Calculated properties

Mn2N3Sr in Cmcm, -2.25% biaxial strain in the (010) plane by r2SCAN → lattice parameter a 7.290 Å, unit cell dimension b 9.743 Å, unit-cell parameter c 4.574 Å, crystallographic density Dx 4.897 g/cm^3, mean nearest-neighbor separation 1.973 Å, shortest bond length from Mn to its first coordination sphere 1.759 Å
CuC2N3 (copper(I) dicyanamide) in Pnma, -2% biaxial strain in the (001) plane by r2SCAN → V/N 13.3 Å3/atom
SrCaMgPAs in Cmc21 by PET-OMAD-S+D3(BJ) (machine-learned potential) → GH 32.03 GPa, Young's modulus (Voigt–Reuss–Hill average) 78.42 GPa, Hill-averaged Poisson ratio 0.224, longitudinal sound velocity vl (polycrystalline) 5.018 km s⁻¹, transverse wave speed cT in a polycrystalline solid 2.991 km s⁻¹, ΘD (elastic) 342.1 K
Ga4In3N7 in R3m by HSE06 → elastic stiffness coefficient c33 355.6 GPa, elastic stiffness coefficient c44 66.12 GPa, Hill-averaged Poisson ratio 0.294, empirical-model Hv 12.11 GPa, longitudinal sound velocity vl (polycrystalline) 6.485 km s⁻¹, transverse wave speed cT in a polycrystalline solid 3.503 km s⁻¹
GaNi9Sc2 in P4/mmm by HSEsol (remark: doubtful) → V/N 11.7 Å3/atom
Lu2RuIr in Fm-3m by PBEsol (remark: doubtful: differences from other cells or methods may come from unequal k-meshes, smearings or other settings) → GH 71.86 GPa, Young's modulus (Voigt–Reuss–Hill average) 186.6 GPa, elastic stiffness coefficient c11 254.9 GPa, elastic stiffness coefficient c12 103.6 GPa, elastic stiffness coefficient c44 69.42 GPa
AlFeNa2O4 in P2/m by PBEsol → V/N 10.0 Å3/atom
In3Ga5N5As3 in Pmm2 by LDA (remark: doubtful: it includes the strain energy of another functional's geometry) → E_form -0.18 eV atom⁻¹
F2O6P2Si in P-3, -1.5% biaxial strain in the (0001) plane by rev-vdW-DF2 → V/N 11.4 Å3/atom
C6H11NO2 in Pna21, at 8 GPa by rVV10 (remark: doubtful) → mh* (harmonic average over directions) 1.691 m₀
CrPbPt6 in P4/mmm by revTPSS → E_form -0.16 eV atom⁻¹
CHCl3 in P63, at 3 GPa by rVV10 (remark: doubtful) → mh* (harmonic average over directions) 2.768 m₀
HfMg4Sc6Zr in I4/mmm by HSE06 → calculated energy band gap 0.00 eV
Ag2HgSSiTe3 in Cm by PET-MAD-S 1.6 (machine-learned potential) → V/N 29.3 Å3/atom
SrMg2La in Fm-3m by r2SCAN → V/N 33.9 Å3/atom
PbC2O4 (lead(II) oxalate) in C2/c by HSE06 → calculated energy band gap 4.24 eV
Ni2Np in R-3m, +0.5% uniaxial strain along [0001] by r2SCAN → V/N 14.6 Å3/atom [measured: unstrained Ni2Np (Fd-3m): volume 14.90 Å³/atom (diffraction)]
In2Al4P5Sb in P3m1, +1% biaxial strain in the (10-10) plane by N12-SX → calculated Eg (direct) 1.328 eV
GeNiTa in P-62m by TPSS → D(E) averaged from about 0.2 eV below to about 0.2 eV above EF 0.722 states/eV per atom
La3Te4 in I-43d, -1% uniaxial strain along [110] by MACE-MPA-0 (machine-learned potential) → V/N 32.5 Å3/atom [measured: unstrained La3Te4 (I-43d): volume 31.79 Å³/atom (diffraction)]
Mn3O2Sb2Sr2 in I4/mmm, spins ferromagnetic by MS-PBEl → calculated energy band gap 0.00 eV
BaCaO8Sc4 in F-43m by HSE06 → V/N 14.2 Å3/atom
SbAs3Se6 in P21/m, -1.6% uniaxial strain along [100] by MN15 → calculated Eg (direct) 2.450 eV
La2MgTe4 in R-3m by PET-MAD-S 1.6+D3(BJ) (machine-learned potential) (remark: without LO-TO splitting) → highest-frequency Γ mode without LO–TO splitting 213 cm-1
AgB2Ba2Se6 in C2/m by MACE-MPA-0 (machine-learned potential) → V/N 27.7 Å3/atom
ordered CdSe0.75Te0.25 in Cm, -1.2% biaxial strain in the (100) plane by r2SCAN → largest Se–ligand distance in the first coordination shell 2.685 Å, (100) out-of-plane strain 1.039 %
D019 Fe3Ge by MACE-MPA-0 (machine-learned potential) → V/N 12.1 Å3/atom [measured: volume 12.21 Å³/atom (diffraction)]
Hf3SSe3Te2 in Cm by r²SCAN+rVV10 → calculated energy band gap 0.00 eV
C2Nb4Pb in R-3m by PBEsol → E_form -0.41 eV atom⁻¹
As3Fe2Pt2SbZr4 in C2 by PBEsol → me* 0.52 m₀
O6TeW in P4/mmm by PET-OMAD-S (machine-learned potential) → V/N 14.3 Å3/atom
ScInGa2N4 in P4/mmm by LDA → D(E) averaged from about 0.2 eV below to about 0.2 eV above EF 0.093 states/eV per atom